First-principles data

* CdScRbF$_{6}$ (P312): DFT (PBEsol) effective mass of electrons 0.70 m_0
* wolframite-type nickel molybdate, +2% biaxial strain in the (010) plane, other dimensions held: MACE-MPA-0 (machine-learned potential) (remark: not the ground state; without LO-TO splitting) ω$_{max}$(Γ) 772 cm⁻¹; vs measured: unstrained NiMoO4 (P2/c): highest zone-centre phonon 852 cm⁻¹ (polycrystal, 295 K, Raman spectroscopy)
* GaInZnS$_{4}$ (I$\bar{4}$), on the lattice of ZnInGaSe4: r²SCAN+D4 softest optical mode frequency at q = 0 (negative if unstable) 91.75 cm⁻¹, average electronic part of the relative permittivity 5.334, directionally averaged long-wavelength refractive index 2.309
* ordered Ga$_{0.8}$Al$_{0.2}$N (I$\bar{4}$m2): DFT (PBEsol) (remark: without LO-TO splitting) ω$_{max}$(Γ) 760 cm⁻¹
* MoNbV$_{2}$ (P4/mmm), on the lattice of V2NbFe: MS0 theoretical E$_{g}$ 0.00 eV
* SnZr (Cmcm): hybrid DFT (HSE06) theoretical E$_{g}$ 0.00 eV
* MoP2 (C2/m), +1.5% biaxial strain in the (001) plane: PET-OMat-S (machine-learned potential) strain energy per atom 5.386 meV per atom, average in-plane stress (σ$_{xx}$ + σ$_{yy}$)/2 (tensile > 0) 3.776 GPa
* CaK$_{2}$H$_{3}$F (Immm): PBEsol+D4 theoretical minimum direct band gap 3.187 eV
* ordered La$_{2}$Pt$_{2}$Mg$_{0.5}$Cd$_{0.5}$ (C2/m): DFT (PBEsol) theoretical E$_{g}$ 0.00 eV
* Ga4BAs5 (R3m): DFT (PBEsol) cell volume per atom 20.8 Å^3/atom
* NaLiSrSe2 (P3m1): WC cell volume per atom 25.5 Å^3/atom
* Ag2ZnI4 (I-4): r²SCAN+SOC cell volume per atom 35.9 Å^3/atom